DFT-r2SCAN gives ordered TiSi0.5Ge1.5(100) in C2 (6.5 Å film) a work function of 4.32 eV.

DFT-r2SCAN predicts that Pt3Ni4Ge3Si in P3m1 has a density of states within about 0.4 eV of the Fermi level of 0.414 states/eV per atom.

DFT-PBE predicts that AgGaO2(11-20) in P3m1 (6.3 Å film) (remark: doubtful: it includes the strain energy of another functional's geometry) has a surface energy of 0.09 J/m².

HSE06@PBE predicts that the (010) surface of ottemannite Sn2S3 in Pnma (5.7 Å film) has an electron affinity of 4.01 eV. In experiments on Sn2S3 (Pnma), the electron affinity is 3.56 eV (single crystal, 300 K, XPS and IPES).

DFT-PBEsol gives FeCo2 in P-3m1 a density of states within about 0.2 eV of the Fermi level of 1.007 states/eV per atom, a mean Fermi velocity of 3.054 10⁵ m/s, a spin polarisation near the Fermi level of -67.59 % and a largest spin moment on one atom of 2.559 μB.

DFT-r2SCAN gives SnSiO4 in P321 (remark: doubtful) a lattice constant a of 5.299 Å.

DFT-PBEsol predicts that Zn6P3I2Br in P31m has a mean electron mass of 0.18 electron masses.

PBE+D4 predicts that BaCa2NBi in P4/mmm has an energy of formation of -0.87 eV per atom.

DFT-PBE gives rock-salt ScN(110) (4.7 Å film) a density of states within about 0.2 eV of the Fermi level of 0.257 states/eV per atom.

RPBE predicts that a Mo atom occupying a Nb lattice site in HfTaNbC3 in I4mm (1 in 5) (remark: doubtful: it includes the strain energy of another functional's geometry) has a substitution energy of 1.46 eV.

DFT-PBEsol gives In2Ga2AsN3 in Pm a density of states within about 0.4 eV of the Fermi level of 0.118 states/eV per atom and an energy of mixing from InGaN2 and InGaAs2 in the Pmc21 structure of 216.1 meV/atom.

DFT-PBE predicts that a neutral Li vacancy defect in Li2PtOsO6 in R-3 (40-atom cell, from the pure elements) has a defect formation energy of 3.39 eV.

DFT-PBE predicts that rock-salt AgCl(001) (10.9 Å film) has an electron affinity of 4.33 eV. Experiment gives AgCl (Fm-3m) an electron affinity of 3 eV.

PBE+D3(BJ) predicts that a Ge atom occupying a Sb lattice site in SbI4 in Imma (1 in 6) has a density of states within about 0.4 eV of the Fermi level of 0.680 states/eV per atom.

HSE06@PBE gives a sheet of beta-GaS in P6_3/mmc (3 layers) a calculated band gap of 2.60 eV. As measured, GaS (beta-GaS, hexagonal layered, P63/mmc) has a band gap of 2.44 eV (few layers, 10.3 nm, spectroscopic imaging ellipsometry).

DFT-PBEsol gives a Pb atom occupying an Ag lattice site in sylvanite (AuAgTe4) (1 in 4) (remark: doubtful) a substitution energy of 0.00 eV.

SevenNet-0 (machine-learned potential) gives a neutral F interstitial in 4H-ZnS in P6_3mc (under +2.4% of biaxial strain in the (0001) plane, 32-atom cell, S-rich) a defect formation energy of -1.59 eV.

DFT-PBE gives wurtzite AlP in P6_3mc a volume of 20.9 Å³ per atom.

optB86b-vdW gives W2HfMoS4Se4 in Pm (remark: doubtful: it includes the strain energy of another functional's geometry) an energy of mixing from WMoS2Se2 and WHfS2Se2 in the Pm structure of -2.440 meV/atom.

vdW-DF-cx gives LiSbO3 in R-3 an energy of formation of -1.66 eV per atom.

WC predicts that a (10-10) film of Ag (about 7 Å thick, with Au for the outermost Ag) has a work function of 4.75 eV.

DFT (LDA) predicts that Co2NiSi6 in Immm has a density of states within about 0.2 eV of the Fermi level of 0.207 states/eV per atom.

DFT-PBEsol gives a neutral N vacancy (next to 3 Mo and 1 W) in WMoN2 in P3m1 (36-atom cell) a density of states within about 0.4 eV of the Fermi level of 0.666 states/eV per atom.

DFT-PBEsol predicts that a sheet of SnBiSbTe4 has an electron affinity of 4.36 eV.

MACE-MPA-0 (machine-learned potential) predicts that ordered Sn0.25Si0.75O2 in P2 has a shear modulus (Hill average) of 149.3 GPa, a Young's modulus (Hill average) of 377.9 GPa, a highest zone-centre vibration of the computed cell of 850.2 cm⁻¹, an energy of mixing from SnO2 and SiO2 in the Pbcn structure of 81.03 meV/atom, a Poisson's ratio (Hill average) of 0.265 and a longitudinal speed of sound in a polycrystal of 9.545 km/s.

DFT (LDA) predicts that a sheet of ordered SnS1.5Se0.5 in Pm (1 layer) (remark: doubtful) has an ionization potential of 6.43 eV.

SCAN predicts that Pb3Sn2Se2Te3 in Imm2 (remark: doubtful: it includes the strain energy of another functional's geometry) has an energy of formation of -0.38 eV per atom.

DFT-PBE predicts that Zr3CN2 in I4/mmm has a density of states within about 0.2 eV of the Fermi level of 0.277 states/eV per atom, a shear modulus (Hill average) of 164.3 GPa, a Young's modulus (Hill average) of 401.4 GPa, an elastic constant C11 of 454.6 GPa, an elastic constant C12 of 166.1 GPa and an elastic constant C13 of 108.2 GPa.

r2SCAN+D3(BJ) gives In3Ga4AlP8 in Pm a calculated widest gap near the Fermi level of 1.435 eV and a calculated gap between filled and empty levels of 1.435 eV.

DFT-r2SCAN predicts that a neutral As vacancy in zinc-blende GaAs in F-43m (32-atom cell, As-rich) (remark: doubtful: it includes the strain energy of another functional's geometry) has a defect formation energy of 4.14 eV.

DFT-PBE gives Sb substituting for Si (next to 4 Si, 1 Ta and 3 Ti) in Ti3TaSi8 in Amm2 (12.5% Sb) a lattice constant a of 7.420 Å, a lattice constant b of 3.626 Å, a lattice constant c of 13.83 Å, a mean distance from the doped site to its 8 nearest neighbours of 2.768 Å and a change in volume per atom of 6.935 %.

r2SCAN+rVV10 gives a (110) film of LiIrGa2 (about 8 Å thick, with Mg for the outermost Li) a calculated band gap of 0.00 eV.